Cu2Zn0.5Mg0.5SiSe4 [Pmn21, no. 31], chemically disordered alloy by r2SCAN -> volume 21.6 Å³ per atom
chromium(III) borate (CrBO3) [R-3c, no. 167] by r2SCAN+U -> volume 8.7 Å³ per atom; vs measured: volume 8.59 Å³/atom (diffraction)
NiSi0.25Ge0.75 [Pnma, no. 62], chemically disordered alloy by r2SCAN -> volume 12.9 Å³ per atom
UCoAs2 [P4/nmm, no. 129] by r2SCAN -> volume 18.1 Å³ per atom; vs measured: volume 17.95 Å³/atom (diffraction)
Zr2CO [C2/c, no. 15] by r2SCAN -> volume 12.6 Å³ per atom
Ti0.875Zr0.125O2 [Pbca, no. 61], chemically disordered alloy by r2SCAN -> volume 11.1 Å³ per atom
SnS [Cmc21] by r2SCAN+rVV10 -> volume 24.7 Å³ per atom; vs measured: SnS (Pnma): volume 24.31 Å³/atom (diffraction)
Si2.875Fe0.125N4 [P63/m, no. 176], chemically disordered alloy by r2SCAN -> volume 10.5 Å³ per atom
RuSi0.5Zr0.5 [Pm-3m, no. 221], chemically disordered alloy by r2SCAN -> volume 14.8 Å³ per atom
HfZrBi4 [P2/m] by r2SCAN+rVV10 -> volume 28.6 Å³ per atom
Ba0.25Ca0.75WO4 [I41/a, no. 88], chemically disordered alloy by r2SCAN -> volume 13.9 Å³ per atom
Pb2NbO2(SeO3)2Cl [P21] by r2SCAN -> volume 16.8 Å³ per atom; vs measured: volume 16.40 Å³/atom (293 K, diffraction)